compound  symmetry  system  method  remark  result  experiment
scandium gallium nitride (Sc2GaN3)  Immm  -  MACE-MPA-0 (machine-learned potential)  -  bulk modulus 196 GPa  -
hafnium tantalum carbide (Hf2Ta3C5)  R-3m  at 1.5 GPa  DFT (PBE)  -  density of states within about 0.2 eV of the Fermi level 0.260 states/eV per atom  -
lepidocrocite (HFeO2)  Cmcm  at 10 GPa  DFT (PBEsol)  not the ground state; doubtful: it relaxed to a cell whose proportions differ from the given one's by over 8%  volume 7.2 Å³/atom  HFeO2 (Cmcm) at ambient pressure: volume 9.26 Å³/atom (diffraction)
palladium nickel silicide (PdNiSi2)  P21/m  (001) biaxial strain, ε = +1%  DFT (PBEsol)  -  lattice constant a 5.375 Å; lattice constant b 3.450 Å; lattice constant c 5.755 Å; density 6.887 g/cm³; mean distance to the nearest neighbour 2.330 Å; shortest distance from Pd to its first shell of neighbours 2.430 Å  -
Al2B2N3P  Pmm2  at 0.5 GPa  HSE06@PBE  -  calculated smallest direct gap 2.698 eV  -
BaZrO3  P63/mmc  -  HSE06@PBE  -  calculated smallest direct gap 5.004 eV  BaZrO3 (cubic perovskite, Pm-3m): smallest direct gap 4.89 eV (UV-visible transmittance)
ordered CuScS1.5Se0.5  C2  -  DFT (PBEsol)  -  mean electron effective mass 0.95 m_e  -
CaGa2 intermetallic  P6/mmm  relaxed from P-3m1  DFT-LDA  -  formation energy -0.56 eV/atom  CaGa2 (P63/mmc): formation enthalpy -116 kJ/mol (give or take 0.05, at 298 K, by liquid-gallium solution calorimetry)
ordered InP0.625As0.375  Pm  -  DFT-LDA  -  volume 25.9 Å³/atom  -
ordered Sn0.25Si0.75O2  C2/m  (100) biaxial strain, ε = -0.5%  rigid-ion Morse (force field)  -  volume 9.1 Å³/atom  -
La2MgPb  P63/mmc  -  MACE-MPA-0 (machine-learned potential)  without LO-TO splitting  highest zone-center phonon frequency 206 cm-1  -
Na2Zn2CSe  P4mm  -  DFT (PBEsol)  -  calculated band gap 0.57 eV  -
ruthenium nickel germanide (RuNiGe4)  R-3m  -  r2SCAN meta-GGA  -  density of states within about 0.2 eV of the Fermi level 0.429 states/eV per atom  -
calcium iron lead oxide (Ca2Fe2PbO7)  Cmc21  -  PBE+U  -  formation energy -2.14 eV/atom  -
1T-HfSe2  P-3m1  -  PBE+D3(BJ)  -  volume 24.2 Å³/atom  -
vanadium silver oxide (V2AgO4)  I41/amd  spin polarisation off  r2SCAN meta-GGA  doubtful  density of states within about 0.4 eV of the Fermi level 0.992 states/eV per atom  -
copper iron tin sulfide (Cu2FeSnS4)  Fmm2  +1.5% axial strain in the [100] direction  DFT (PBEsol)  -  lattice constant a 7.717 Å; lattice constant b 7.609 Å; lattice constant c 10.41 Å; density 4.670 g/cm³; mean distance to the nearest neighbour 2.282 Å; shortest distance from Fe to its first shell of neighbours 2.245 Å  unstrained Cu2FeSnS4 (stannite, I-42m): density 4.4 g/cm³
ordered Ba0.5Ca0.5HfO3  P4mm  P4mm chemical order, 33% hetero-pairs  r2SCAN meta-GGA  doubtful: it includes the strain energy of another functional's geometry  energy relative to the I4mm order 7.253 meV/atom  -
ordered In0.5Ga0.5N  R-3m  -  DFT (PBEsol)  doubtful: it includes the strain energy of another functional's geometry  formation energy -0.15 eV/atom  -
hexagonal Ge2Sb2Te5  P-3m1  (0001) biaxial strain, ε = -1.6%  DFT-LDA  without LO-TO splitting  highest zone-center phonon frequency 177 cm-1  unstrained Ge2Sb2Te5 (alloy, P-3m1): highest zone-centre phonon 173.4 cm⁻¹ (Raman scattering at 633 nm)
barium nickel rhenium oxide (Ba4NiRe2O12)  R3m  -  r2SCAN meta-GGA  -  net magnetic moment 0.10 μB/atom  -
calcium zinc chloride (CaZnCl4)  -  two-dimensional structure, +3% in-plane biaxial strain  r2SCAN meta-GGA  -  electron affinity 3.78 eV  -
ordered In0.75Ga0.25Sb0.25P0.75  R3m  (0001) biaxial strain, ε = -0.5%  r2SCAN meta-GGA  -  lowest optical phonon at the zone centre (negative if imaginary) 58.60 cm⁻¹  -
ordered InP0.5Sb0.5  P3m1  -  rSCAN  doubtful  density of states within about 0.2 eV of the Fermi level 0.028 states/eV per atom  -
ordered Hf0.5Ti0.5SiO4  I-4m2  -  DFT-LDA  doubtful: it includes the strain energy of another functional's geometry  formation energy -3.48 eV/atom  -
lutetium scandium tantalum oxide (LuScTa2O8)  Cm  -  PW91  -  volume 14.5 Å³/atom  -
eskolaite (Cr2O3)  -  -0.75% axial strain in the [0001] direction  DFT (PBEsol)  -  lattice constant a 4.863 Å; lattice constant c 13.63 Å; density 5.424 g/cm³; mean distance to the nearest neighbour 1.939 Å; shortest distance from Cr to its first shell of neighbours 1.939 Å; longest distance from Cr to its first shell of neighbours 1.998 Å  unstrained Cr2O3 (corundum, R-3c): a = 4.959 Å (298 K), density 5.21 g/cm³
niobium zirconium nitride (NbZrN2)  P4/mmm  using the HfZrN2 cell parameters  DFT (PBEsol)  without LO-TO splitting  highest zone-center phonon frequency 490 cm-1  -
Cu3GeSe4  -  two-dimensional structure, using the Sn3GeSe4 cell parameters  DFT (PBE)  -  mean distance to the nearest neighbour 2.517 Å; height between the outermost atoms 0.454 Å; mean distance from the Cu site to its 4 nearest neighbours 2.532 Å  -
TiNi6Ge3Si3  P-6m2  -  DFT (PBE)  doubtful: it includes the strain energy of another functional's geometry  formation energy -0.37 eV/atom  -
MnRhNiSn  F-43m  at 15 GPa  DFT (PBEsol)  -  net magnetic moment 1.02 μB/atom  MnRhNiSn (L2_1 Heusler, Fm-3m) at ambient pressure: saturation moment per atom 1.01 μB
ordered Sn0.125Si0.375Ge0.5  Pmm2  -  PET-OMAD-S (machine-learned potential)  -  formation energy 0.04 eV/atom  -